First-principles data

* B6 Sb1 in R-3m, start: r²SCAN: G₀W₀@r2SCAN minimum direct gap from r²SCAN-based G₀W₀ 3.37 eV, smallest vertical gap minus band gap by single-shot GW on r2SCAN orbitals 0.26 eV
* Ga2 Hg1 Se2 Si6 in P-3m1, start: r²SCAN: G₀W₀@r2SCAN minimum direct gap from r²SCAN-based G₀W₀ 1.85 eV, smallest vertical gap minus band gap by single-shot GW on r2SCAN orbitals 0.16 eV
* silicon phosphide in P42/m: G₀W₀@r2SCAN minimum direct gap from r²SCAN-based G₀W₀ 1.62 eV, smallest vertical gap minus band gap by single-shot GW on r2SCAN orbitals 0.48 eV [observed: SiP (Cmc21): band gap = 1.71 eV]
* Ca1 Cl6 Cs2 Sn1 in P4, start: r²SCAN: G₀W₀@r2SCAN minimum direct gap from r²SCAN-based G₀W₀ 4.68 eV, smallest vertical gap minus band gap by single-shot GW on r2SCAN orbitals 0.05 eV
* Al3 Co1 O24 W4 Y4 in P1, start: r²SCAN: G₀W₀@r2SCAN minimum direct gap from r²SCAN-based G₀W₀ 2.88 eV, smallest vertical gap minus band gap by single-shot GW on r2SCAN orbitals 0.11 eV
* Bi2 F2 O4 Zr1 in I4/mmm, start: r²SCAN: G₀W₀@r2SCAN minimum direct gap from r²SCAN-based G₀W₀ 4.89 eV, smallest vertical gap minus band gap by single-shot GW on r2SCAN orbitals 0.44 eV
* As3 Hg1 P1 Si2 Zn1 in P1, start: r²SCAN: G₀W₀@r2SCAN minimum direct gap from r²SCAN-based G₀W₀ 1.83 eV, smallest vertical gap minus band gap by single-shot GW on r2SCAN orbitals 0.00 eV
* Br1 O4 Th1 V1 in Cmcm, start: r²SCAN: G₀W₀@r2SCAN minimum direct gap from r²SCAN-based G₀W₀ 4.07 eV, smallest vertical gap minus band gap by single-shot GW on r2SCAN orbitals 0.01 eV
* N2 P1 Sm1 in Pmmn: G₀W₀@r2SCAN (remark: 4f levels left out) minimum direct gap from r²SCAN-based G₀W₀ 3.29 eV, smallest vertical gap minus band gap by single-shot GW on r2SCAN orbitals 1.04 eV
* spinel magnesium gallate in Fd-3m: G₀W₀@r2SCAN minimum direct gap from r²SCAN-based G₀W₀ 6.01 eV, smallest vertical gap minus band gap by single-shot GW on r2SCAN orbitals 0.00 eV
* Cd2 K1 Te4 Y1 in P-3m1, start: r²SCAN: G₀W₀@r2SCAN minimum direct gap from r²SCAN-based G₀W₀ 2.37 eV, smallest vertical gap minus band gap by single-shot GW on r2SCAN orbitals 0.00 eV
* wurtzite GeSi in P63mc, start: r²SCAN: G₀W₀@r2SCAN minimum direct gap from r²SCAN-based G₀W₀ 1.21 eV, smallest vertical gap minus band gap by single-shot GW on r2SCAN orbitals 0.10 eV